Calculated properties

* rutile-type magnesium dihydride: r2SCAN computed smallest direct band-gap energy E_g,dir 5.25 eV
* Sm2Ti2O5S2 (#139): SCAN mean atomic volume 15 Å^3/atom; vs measured: volume 15.22 Å³/atom (diffraction)
* columbite cobalt(II) niobate: HSEsol optical permittivity ε_opt 5.02
* Ni3S2 (R32): PBE cell length a 5.730 Å, lattice parameter c 7.125 Å; vs measured: a = 5.748, c = 7.124 Å (X-ray powder diffraction with internal standard)